DFT results

compound; space group; case; method; remark; result; experiment
TeO₃; R3̄c, No. 167; -; r²SCAN+D3(BJ); -; "lowest optical phonon at the zone centre (negative if imaginary) 228.3 cm⁻¹; mean electronic relative permittivity 4.514; long-wavelength refractive index (mean over directions) 2.125"; -
Mn₂Au₃Cu intermetallic; P4/mmm, No. 123; -; GGA-PBEsol; -; "density of states within about 0.4 eV of the Fermi level 0.531 states/eV per atom; shear modulus (Hill average) 46.30 GPa; Young's modulus (Hill average) 125.9 GPa; highest zone-centre vibration of the computed cell 214.0 cm⁻¹; largest spin moment on one atom 3.801 μB; Poisson's ratio (Hill average) 0.359"; -
double perovskite Ba₂YSbO₆; -; -; r²SCAN; -; volume 15 Å³/atom; -
RbLiNa2SeS; Imm2; -; DD-r²SCANH; -; computed smallest direct gap 3.901 eV; -
La₃As₂Se; Immm, No. 71; -; HSE; without LO-TO splitting; highest zone-center phonon frequency 172 cm-1; -
Zr₂TiAu intermetallic; P4/mmm, No. 123; -; r²SCAN; -; "density 8.853 g/cm³; mean distance to the nearest neighbour 3.000 Å; lattice constant a 3.151 Å; lattice constant c 8.074 Å; mean distance from the Au site to its 12 nearest neighbours 3.046 Å"; -
MgPt₂Ni intermetallic; Cmmm, No. 65; applied [010]–[100] shear of +2.25%; r²SCAN; -; "mean distance to the nearest neighbour 2.652 Å; shortest distance from Mg to its first shell of neighbours 2.652 Å; longest distance from Mg to its first shell of neighbours 2.821 Å"; -
La₃YO₄F₄; I4mm, No. 107; -; GGA-PBEsol; -; "longitudinal speed of sound in a polycrystal 5.441 km/s; transverse speed of sound in a polycrystal 2.701 km/s; elastic Debye temperature 365.4 K"; -
Ag4Br2I5Cl; Cm; -; PBEsol+D3(BJ); doubtful: it includes the strain energy of another functional's geometry; energy of mixing from Ag2BrCl3 and Ag2BrI3 in the Pm structure -0.065 meV/atom; -
Pd₂GeSb; Pmc2₁, No. 26; -; GGA-PBEsol; -; computed band gap 0.0 eV; -
NaScOsH₆ (sodium scandium osmium hydride); F4̄3m, No. 216; using the NaLaOsH₆ cell parameters; HSE; -; computed smallest direct gap 3.307 eV; -
Mo₃Rh₅ intermetallic; Amm2, No. 38; -; GGA-PBEsol; -; volume 14 Å³/atom; -
Hg₂CdSeTe₂; Cm, No. 8; -; Stillinger-Weber (force field); -; "shear modulus (Hill average) 17.67 GPa; Young's modulus (Hill average) 46.91 GPa; Poisson's ratio (Hill average) 0.327; longitudinal speed of sound in a polycrystal 3.053 km/s; transverse speed of sound in a polycrystal 1.547 km/s; elastic Debye temperature 163.0 K"; -
LaZnAsN; R3m; -; GGA-PBEsol; -; bulk modulus 79 GPa; -
antiperovskite Sc₃InC; Pm3̄m, No. 221; -; GGA-PBEsol; -; "lattice constant a 4.501 Å; density 4.766 g/cm³; mean distance to the nearest neighbour 2.437 Å; mean distance from C to its 6 nearest neighbours 2.251 Å"; a = 4.54 Å (powder)
K2ScBiTe4; P2/m; -; DD-r²SCANH; -; computed band gap 2.4 eV; -
GaBiTeSe; Cm; -; MACE-MPA-0 (machine-learned potential); -; bulk modulus 27 GPa; -
TiWSeTe₃; P3m1, No. 156; -; r²SCAN+rVV10; -; volume 25 Å³/atom; -
NaLi₂MoF₆ (sodium lithium molybdenum fluoride); R3̄, No. 148; uniaxial strain ε = +1.5% along [0001]; optB88-vdW; -; largest spin moment on one atom 2.539 μB; -
D019 Fe3Ga; P63/mmc; +0.8% biaxial strain in the (10-10) plane; HSE; -; net magnetic moment 2.2 μB/atom; -
RhB (rhodium boride); P6̄m2, No. 187; -; GGA-PBEsol; -; phonon-limited resistivity at 300 K 46 μΩ cm; -
Mg2Zn2SSe3; R3m; -; HSE; -; computed band gap 2.7 eV; -
Be4SO7; F-43m; -; LDA; -; mean electron effective mass 0.36 m_e; -
BeZnS₂ (beryllium zinc sulfide); P4̄m2, No. 115; at 1.5 GPa; GGA-PBEsol; -; "lowest optical phonon at the zone centre (negative if imaginary) 143.4 cm⁻¹; mean lattice thermal conductivity at 300 K 32.38 W/(m K); lattice thermal conductivity across the c axis at 300 K 36.29 W/(m K); lattice thermal conductivity along the c axis at 300 K 24.57 W/(m K); mean lattice thermal conductivity at 300 K with a single isotope of each element 36.07 W/(m K)"; -